Computed values

K2MgGeSe4 (space group I-42m), +1.2% biaxial strain in the (110) plane | HSE06 hybrid DFT | calculated E$_{g}$: 2.9 eV
ordered ZnS$_{0.5}$Se$_{0.25}$Te$_{0.25}$ (space group I$\bar{4}$2m) | HSE06 hybrid DFT | calculated E$_{g}$: 2.3 eV
Sc2ZrGa (space group Pmm2) | HISS | calculated E$_{g}$: 0.0 eV
cuprous aluminum tetrabromide (CuAlBr$_{4}$) (space group I$\bar{4}$) | PBEsol0 | calculated E$_{g}$: 4.9 eV; vs measured: CuAlBr4 (P-42c): optical gap = 4.39 eV (powder, diffuse reflectance onset)
V$_{2}$Au$_{2}$MgBaO$_{8}$ (space group P$\bar{3}$), at the lattice parameters of BaMgAg$_{2}$V$_{2}$O$_{8}$ | DFT-LDA | calculated E$_{g}$: 1.7 eV
Y2O2S (space group P63/mmc) | DFT (PBEsol) | calculated E$_{g}$: 2.7 eV; vs measured: Y2O2S (P-3m1): band gap = 4.8 eV
rhombohedral barium metatitanate (space group R3m) | SCAN0 | calculated E$_{g}$: 4.8 eV; vs measured: BaTiO3 (phase not stated): band gap = 3.41 eV (polycrystal, thermal gap extrapolated to 0 K from high-temperature redox enthalpies, high-temperature equilibrium conductivity)
rock-salt burnt lime (space group Fm$\bar{3}$m) | HSE06 hybrid DFT | calculated E$_{g}$: 5.3 eV; vs measured: band gap = 6.9 eV (direct, optical)
ScTi2Nb3Mo3Ga3 (space group Cmm2) | r2SCAN+SOC | calculated E$_{g}$: 0.0 eV
LuCsO$_{2}$ (space group P6$_{3}$/mmc) | r2SCAN meta-GGA | calculated E$_{g}$: 3.0 eV
InNiSc$_{2}$ (space group P4/mmm) | MS0 | calculated E$_{g}$: 0.0 eV
CaF2 (space group Fm-3m) | HSE06 hybrid DFT | calculated E$_{g}$: 9.4 eV; vs measured: band gap = 12.0 eV (approximate value)